Calculated properties

With QSGW, we obtain for Li6PO5I in F-43m (+3% biaxial strain in the (001) plane) a calculated bandgap energy of 8.84 eV.

Experiment gives unstrained O2Si (quartz, P3121) a band gap of 9.0 eV (approximate). Calculations on O<sub>2</sub>Si in Cc, monoclinic ([010]–[001] shear strain: +4.5%) with DFT-PBEsol yield a calculated bandgap energy of 5.56 eV.

Calculations on Ca2BiGaS5 in Cmc21 (at 6 GPa) with DFT-PBEsol yield a calculated bandgap energy of 1.37 eV.

When CaO4V2 (Pnma) is measured, the ordered moment is 1.06 μB (for V, at 4.2 K, by neutron diffraction, on a polycrystal). With DFT-r2SCAN, we obtain for post-spinel CaO<sub>4</sub>V<sub>2</sub> a DOS spin polarization near E<sub>F</sub> of 99.97 % and a largest single-site spin moment (m<sub>max</sub>) of 1.902 μ_B.

With GW (G0W0 from HSE06), we obtain for ordered Cs<sub>2</sub>Na<sub>0.5</sub>Li<sub>0.5</sub>BP<sub>2</sub> in Cm, monoclinic a calculated min. direct gap of 3.462 eV and a median optical transition energy E<sub>med</sub> of 6.155 eV.

With DFT (LDA), we obtain for V2Co in I4/mcm a calculated bandgap energy of 0.00 eV.

With r²SCAN+D3(BJ), we obtain for Nb<sub>2</sub>Se in P4/nmm, tetragonal (under biaxial strain of +1% in the (001) plane) a cell length a of 3.416 Å, a c-axis length of 9.773 Å, a theoretical density of 7.712 g/cm³, an average nearest-neighbour interatomic distance of 2.713 Å, a shortest Nb–neighbor distance in the first coordination shell of 2.670 Å and a d<sub>max</sub> from Nb to its first coordination shell of 3.416 Å.

With r²SCAN-L, we obtain for AlMg<sub>2</sub>Zn in P2<sub>1</sub>/m, monoclinic (ordered P21/m structure with 100% unlike-atom pairs) a mean density of states in a window of roughly ±0.4 eV centred on E<sub>F</sub> of 0.327 states/eV per atom.

Calculations on Pd<sub>2</sub>RuSc<sub>4</sub>Zn in R-3m, rhombohedral with DFT (LDA) yield a mean density of states in a window of roughly ±0.2 eV centred on E<sub>F</sub> of 0.581 states/eV per atom.

With DFT-r2SCAN, we obtain for Ti<sub>8</sub>W in I4/mmm, tetragonal (remark: without LO-TO splitting) a maximum zone-center phonon frequency (no LO-TO splitting) of 251 cm-1.

With PET-OMat-S (machine-learned potential), we obtain for Li2MnCl4 in I-4 (remark: without LO-TO splitting) a maximum zone-center phonon frequency (no LO-TO splitting) of 339 cm-1.

With r²SCAN+rVV10, we obtain for FePt<sub>3</sub>Si<sub>4</sub>Y<sub>2</sub> in P-4m2, tetragonal a mean density of states in a window of roughly ±0.2 eV centred on E<sub>F</sub> of 0.349 states/eV per atom.

With DFT-PBEsol, we obtain for Pd<sub>5</sub>Sr in F-43m, cubic a mean density of states in a window of roughly ±0.2 eV centred on E<sub>F</sub> of 0.740 states/eV per atom.

Calculations on Rb<sub>2</sub>SbScTe<sub>4</sub> in P2/m, monoclinic with SevenNet-0 (machine-learned potential) yield a polycrystalline shear modulus in the Voigt-Reuss-Hill approximation of 12.04 GPa, a Hill-averaged Young's modulus of 31.45 GPa, a ν<sub>VRH</sub> of 0.306, a polycrystalline longitudinal elastic wave velocity v<sub>l</sub> of 3.000 km s⁻¹, a shear sound speed (polycrystalline) of 1.585 km s⁻¹ and a Debye temperature from elastic constants of 158.7 K.

With DFT-r2SCAN, we obtain for Cu<sub>2</sub>NiSc<sub>2</sub> in I4/mmm, tetragonal a mean density of states in a window of roughly ±0.2 eV centred on E<sub>F</sub> of 0.469 states/eV per atom.

As measured, Si0.2Ge0.8 (diamond, random alloy, Fd-3m) at ambient pressure has a band gap of 0.85 eV (300 K). Calculations on ordered Si<sub>0.2</sub>Ge<sub>0.8</sub> in R-3m, rhombohedral (at 3 GPa) with evGW0@r²SCAN yield a calculated bandgap energy of 0.74 eV.

With rev-vdW-DF2, we obtain for S<sub>2</sub>TaTe<sub>2</sub>Ti in P3m1, trigonal (at the lattice parameters of ZrTaS<sub>2</sub>Te<sub>2</sub>) a mean density of states in a window of roughly ±0.2 eV centred on E<sub>F</sub> of 0.662 states/eV per atom.

Measurements on CaTe (Fm-3m) at ambient pressure find a volume of 31.93 Å³/atom (diffraction). With DFT-HSE06, we obtain for CaTe in Pm-3m, cubic (at 0.5 GPa) a V/N of 29.7 Å3/atom.

Calculations on MnFeGe in P63/mmc (at 3 GPa) with DFT (LDA) yield a mean density of states in a window of roughly ±0.2 eV centred on E<sub>F</sub> of 0.772 states/eV per atom, a DOS spin polarization near E<sub>F</sub> of 2.02 % and a largest single-site spin moment (m<sub>max</sub>) of 2.103 μ_B.

Calculations on SbAl2NAs2 in Imm2 with SevenNet-l3i5 (machine-learned potential) yield a B<sub>0</sub> of 71 GPa.

Calculations on alpha-AuTi (under biaxial strain of -3% in the (110) plane) with DFT-PBEsol yield a reflectance at 589 nm of 55.22 %, a refractive index at 589 nm of 3.731, an absorption index k at 589 nm of 3.308, a refractive index at 193 nm of 1.236 and an absorption index k at 193 nm of 2.579.

Calculations on AuVF6 in R-3 with DFT-PBEsol yield a V/N of 14.1 Å3/atom.

Calculations on ilmenite-type NiO<sub>3</sub>Ti (-1% axial strain in the [0001] direction) with DFT-HSE06 yield an average transverse strain of 0.226 %.

Experimentally, BH2N (P43212) at ambient pressure has a volume of 10.14 Å³/atom (diffraction). With r²SCAN+D4, we obtain for borazine (BH<sub>2</sub>N) (at 2 GPa) a V/N of 8.1 Å3/atom.